First-principles data

Hf3N4 (P21/m)
functional: r²SCAN
formation energy: -1.8 eV atom⁻¹

tetragonal BaO₂ (No. 139)
functional: r²SCAN+rVV10
formation energy: -2.2 eV atom⁻¹
measured: formation enthalpy = -630 kJ/mol, or -2.18 eV/atom (tetragonal, 298 K)

MgTl (No. 166), spin-unpolarized
functional: r²SCAN
formation energy: 0.0 eV atom⁻¹
measured: MgTl (Pm-3m): formation enthalpy = -12 kcal/mol (298 K)

YBCl (P-3m1)
functional: r²SCAN+rVV10
formation energy: -1.5 eV atom⁻¹

MnP-type FeAs (Pnma)
functional: r²SCAN
formation energy: -0.1 eV atom⁻¹
measured: formation enthalpy = -43.51 kJ/mol (westerveldite, 298.15 K)

ZrAs₂O₇ (No. 14)
functional: r²SCAN
formation energy: -2.1 eV atom⁻¹

LiBiTeO₆ (No. 149)
functional: r²SCAN+rVV10
formation energy: -1.2 eV atom⁻¹

HfPd₂Au (No. 139)
functional: GGA-PBE
formation energy: -0.7 eV atom⁻¹

KPd₅Pb₃ (No. 123)
functional: r²SCAN
formation energy: -0.2 eV atom⁻¹

CoPt₄CuAl₂ (No. 38)
functional: r²SCAN
formation energy: -0.7 eV atom⁻¹

NaIO₃ (No. 62)
functional: r²SCAN+rVV10
formation energy: -1.0 eV atom⁻¹
measured: formation enthalpy = -481.8 kJ/mol (298.15 K, National Bureau of Standards evaluation of thermochemical measurements)

InCl (Fm-3m)
functional: r²SCAN+rVV10
formation energy: -0.9 eV atom⁻¹
measured: InCl (P213): formation enthalpy = -186 kJ/mol (298 K)

Cs₂GeCl₆ (No. 225)
functional: vdW-DF-cx
formation energy: -1.6 eV atom⁻¹
measured: formation enthalpy = -1451 kJ/mol (single crystal, 298 K)

ZnAl₂O(BO₃)₂ (No. 155)
functional: r²SCAN+rVV10
formation energy: -2.7 eV atom⁻¹

V₂Mo₂O₁₁ (No. 2)
functional: r²SCAN+rVV10
formation energy: -2.3 eV atom⁻¹

CsCuSc₂O₄ (No. 187)
functional: r²SCAN+rVV10
formation energy: -2.7 eV atom⁻¹

CeZrRe₃Ru (No. 164)
functional: GGA-PBE
formation energy: -0.3 eV atom⁻¹

Mg₃Pd₁₃Sb₂ (No. 139)
functional: r²SCAN
formation energy: -0.5 eV atom⁻¹

h-ZrRuP
functional: r²SCAN
formation energy: -1.2 eV atom⁻¹

ZrReP (No. 189)
functional: r²SCAN
formation energy: -1.0 eV atom⁻¹

Ba2Rh (Fm-3m)
functional: GGA-PBE
formation energy: -0.1 eV atom⁻¹

Sr₂AlH₄I₃ (No. 4)
functional: r²SCAN+rVV10
formation energy: -1.0 eV atom⁻¹

Sr3Y5Pt8 (Pm-3m)
functional: r²SCAN
formation energy: -1.1 eV atom⁻¹

fluorite-type BaBr₂
functional: r²SCAN
formation energy: -2.5 eV atom⁻¹
measured: BaBr2 (Pnma): formation enthalpy = -750 kJ/mol